* WTe2, sheet: HSE06@PBE theoretical minimum vertical band gap 1.744 eV
* BiCsF₄ in R3̄m, at 3 gigapascals: HSE06@PBE theoretical minimum vertical band gap 6.085 eV
* kyanite (Al₂O₅Si), [001] axis strained uniaxially by +3%: HSE06@PBE theoretical minimum vertical band gap 7.630 eV [experiment: unstrained Al2O5Si (kyanite, P-1): band gap = 9.4 eV (300 K, normal-incidence specular reflectance)]
* Sr₂SnO₄ (distrontium stannate) in I4/mmm, keeping the Sr₂TiO₄ lattice: r2SCANh theoretical minimum vertical band gap 5.768 eV [experiment: unstrained Sr2SnO4 (Cmce): optical gap = 4.6 eV (roughly, at an unstated temperature, by optical absorption)]
* SrTiO₃ (strontium titanium oxide) in Amm2: GW (G0W0 from PBE) theoretical minimum vertical band gap 4.104 eV [experiment: SrTiO3 (Pm-3m): smallest direct gap = 3.74 eV (photoelectrolysis quantum efficiency)]
* 3R-molybdenum(IV) sulfide in R3m, at 1.5 gigapascals: HSE06@PBE theoretical minimum vertical band gap 2.472 eV
* ordered Sn₀.₅Si₀.₅O₂ in Cmmm, +1.6% biaxial strain parallel to (001): WC theoretical minimum vertical band gap 1.882 eV
* N₃PSn in Amm2: r2SCAN meta-GGA theoretical minimum vertical band gap 2.041 eV
* ordered Al₀.₅In₀.₅CuO₂ in P3̄m1, -2.4% biaxial strain parallel to (0001): HSE06 hybrid DFT theoretical minimum vertical band gap 3.333 eV
* WMoSe4, sheet: HSE06 hybrid DFT theoretical minimum vertical band gap 2.058 eV
* InGa3Se3S in P3m1, +4.5% shear strain between [11-20] and [0001]: PBE0@PBE theoretical minimum vertical band gap 1.939 eV
* Ba2ZnMoO6 in Fm-3m, at 8 GPa: optB88-vdW theoretical minimum vertical band gap 2.449 eV
* GaN (gallium mononitride): DFT (PBE) theoretical minimum vertical band gap 2.052 eV [experiment: band gap = 3.4 eV (wurtzite, optical)]
* Sc2O3 in R3m: GW (G0W0 from PBE) theoretical minimum vertical band gap 5.505 eV [experiment: Sc2O3 (Ia-3): band gap = 6.0 eV (approximate)]
* In₂N₄ScY in Cm, +3% [001]/[010] shear strain: GLLB-SC theoretical minimum vertical band gap 2.308 eV
* ordered Hf₀.₅Ti₀.₅O₂ in P4̄2₁m, [100] axis strained uniaxially by +1%: rev-vdW-DF2 theoretical minimum vertical band gap 2.355 eV
* Bi₂S₃ (bismuth trisulfide) in R3̄m: GW (G0W0 from PBE) theoretical minimum vertical band gap 0.862 eV [experiment: Bi2S3 (Pnma): smallest direct gap = 1.7 eV (electrodeposited film)]
* ordered Ge₀.₂Si₀.₈C in Cm, keeping the SnSi₄C₅ lattice: GLLB-SC theoretical minimum vertical band gap 3.142 eV
* TaNbO5 in I4mm: DFT (PBEsol) theoretical minimum vertical band gap 1.272 eV
* AlGa₂LuO₆ in R3, uniaxial ε_[0001] = +2%, ε⊥ = 0: DFT (PBE) theoretical minimum vertical band gap 3.333 eV
* 2H-stannic sulfide in P3̄m1, [11̄00] axis strained uniaxially by +0.5%: GW (G0W0 from PBE) theoretical minimum vertical band gap 2.532 eV [experiment: unstrained SnS2 (P-3m1): smallest direct gap = 2.88 eV (optical measurement)]
* ordered Hf₀.₅Zr₀.₅S₁.₅Se₀.₅ in P3m1, uniaxial ε_[0001] = +2%, ε⊥ = 0: HSE06@PBE theoretical minimum vertical band gap 2.283 eV
* N₈Sn₃Zr₃ in R3̄m: LDA (VWN) theoretical minimum vertical band gap 1.716 eV
* ordered In₀.₅GaAl₀.₅O₃ in R3, +1% biaxial strain parallel to (0001): HSE06@PBE theoretical minimum vertical band gap 3.955 eV
* HfO₈Sn₃ in C2/m, +1.6% biaxial strain parallel to (001): HSE06@PBE theoretical minimum vertical band gap 3.551 eV
* ordered Ba₀.₅Ca₀.₅ZrO₃ in Amm2: HSE03 theoretical minimum vertical band gap 5.062 eV
* MgBr₂ (magnesium dibromide) in R3̄m: HSE06@PBE theoretical minimum vertical band gap 5.578 eV [experiment: MgBr2 (P-3m1): band gap = 8.2 eV]
* O₆Pb₂SnTi in P4mm: DFT (PBEsol) theoretical minimum vertical band gap 2.234 eV
* AgLuSe₂ in P2₁2₁2₁, uniaxial ε_[100] = +2.4%, ε⊥ = 0: HSE06@PBE theoretical minimum vertical band gap 2.219 eV
* C₈Si₅Zr₃ in P4̄: HSE06@PBE theoretical minimum vertical band gap 1.160 eV
* NaCl-type silver monoiodide: HSE06 hybrid DFT theoretical minimum vertical band gap 3.731 eV [experiment: AgI (P63mc): band gap = 2.8 eV]
* cuprite dicopper oxide, [111] axis strained uniaxially by -3%: PBEsol+D3 theoretical minimum vertical band gap 0.536 eV [experiment: unstrained Cu2O (Pn-3m): band gap = 2.0 eV (0 K)]